DFT results

## Bi19LiMg19Na18RhSr2 (P1, no. 1)
r²SCAN+rVV10 results
G-modulus: 16 GPa
elastic modulus (E): 39 GPa

## Ba4La3H17 (R-3)
r²SCAN+rVV10 results
G-modulus: 25 GPa
elastic modulus (E): 61 GPa

## HfScSi4 (Amm2, no. 38)
r2SCAN meta-GGA results
G-modulus: 90 GPa
elastic modulus (E): 214 GPa

## Se5Sn2Sr3 (C2, no. 5)
r²SCAN+rVV10 results
G-modulus: 25 GPa
elastic modulus (E): 62 GPa

## SrGe3 (R-3m)
r²SCAN+rVV10 results
G-modulus: 38 GPa
elastic modulus (E): 94 GPa

## Ba5Nb2O17Rb3TiV (P1, no. 1)
r2SCAN meta-GGA results
G-modulus: 26 GPa
elastic modulus (E): 67 GPa

## BaHMo3OS3 (P21/m, no. 11)
r2SCAN meta-GGA results
G-modulus: 20 GPa
elastic modulus (E): 50 GPa

## Ba3NaS4SiSr (I-4, no. 82)
r2SCAN meta-GGA results
G-modulus: 22 GPa
elastic modulus (E): 55 GPa

## Ti4Mo2Tc3 (P-3m1)
r2SCAN meta-GGA results
G-modulus: 86 GPa
elastic modulus (E): 227 GPa

## Mn6Ge (C2/m)
r2SCAN meta-GGA results
G-modulus: 41 GPa
elastic modulus (E): 107 GPa

## PPt5Sn (P4/mmm, no. 123)
r2SCAN meta-GGA results
G-modulus: 41 GPa
elastic modulus (E): 117 GPa

## N2OSi2 (Aea2, no. 41)
r2SCAN meta-GGA results
G-modulus: 106 GPa
elastic modulus (E): 266 GPa
measured: N2OSi2 (Cmc21): shear modulus = 92 GPa (ceramic, hot-pressed), Young's modulus = 216.5 GPa (polycrystal, 100% dense, ultrasonic pulse-echo overlap and resonance)

## Ir3PtSn4 (Pmna, no. 53)
r2SCAN meta-GGA results
G-modulus: 60 GPa
elastic modulus (E): 160 GPa

## GaIr9Si3Zn5 (P4mm, no. 99)
r2SCAN meta-GGA results
G-modulus: 87 GPa
elastic modulus (E): 233 GPa

## As2Ga2Ge (R3m, no. 160)
r2SCAN meta-GGA results
G-modulus: 49 GPa
elastic modulus (E): 119 GPa

## GaGeMo (Fdd2, no. 43)
r2SCAN meta-GGA results
G-modulus: 105 GPa
elastic modulus (E): 262 GPa